Calculations on HfRhGe (P-62m, No. 189) (-1.5% equibiaxial strain in (10-10)) with DFT (PBEsol) yield a DOS within ~0.2 eV of E_F of 0.690 states/eV per atom, a strain-induced change in total energy of 6.980 meV per atom and a ⟨σ_∥⟩ (tension positive) of -4.714 GPa. Calculations on α-LiBi (under 4 GPa) with DFT (r2SCAN) yield an average v_F of 15.39 10⁵ m/s. With DFT (PBEsol), we obtain for Li2SrSiO4 (P3121) (+2.25% shear strain between [11-20] and [1-100]) a strain-induced change in total energy of 0.992 meV per atom and a tangential stress of 1.248 GPa. With DFT-LDA, we obtain for rock-salt MgS (Fm-3m, No. 225) (uniaxially strained by -0.5% along [001]) a calculated lowest direct band-gap energy E_dir of 3.608 eV. Calculations on ordered Si0.5Ge0.125Sn0.375 (P2, No. 3) (uniaxially strained by +3% along [010]) with DFT (PBEsol) yield an atomic volume of 25.6 A^3/atom. With MACE-MPA-0 (machine-learned potential), we obtain for SrSnO3 (P3m1, No. 156) an atomic volume of 14.3 A^3/atom. Measurements on SrSnO3 (Pnma) find a volume of 13.07 Å³/atom (diffraction). With DFT-LDA, we obtain for a sheet of WMoSe4 an ionization potential of 5.47 eV. Calculations on B2 CdAg (at the lattice parameters of MgAg) with DFT (PBEsol) yield a mean NN distance of 2.842 Å and a ⟨d⟩ from the Cd site to its 8 NNs of 2.842 Å. Calculations on wurtzite InP (P6_3mc, No. 186) with hybrid DFT (HSE06) yield a calculated E_gap of 1.09 eV. Experimentally, InP (P63mc) has a band gap of 1.42 eV (nanostructure, 300 K, photoluminescence). Calculations on GaSbSe3 (Pnma, No. 62) with PBE+D3(BJ) yield a calculated density of 5.354 g/cc, a mean NN distance of 2.470 Å, a lattice constant a of 13.33 Å, a b-axis lattice constant of 3.953 Å, a c-axis lattice parameter of 10.08 Å and a ⟨d⟩ from the Ga site to its 6 NNs of 2.738 Å. With DFT (PBEsol), we obtain for Li2AgPb (F-43m, No. 216) an E_f of -0.29 eV atom⁻¹. With DFT (r2SCAN), we obtain for hcp Y (uniaxially strained by -1.5% along [11-20]) a mean transverse normal strain of 0.380 %.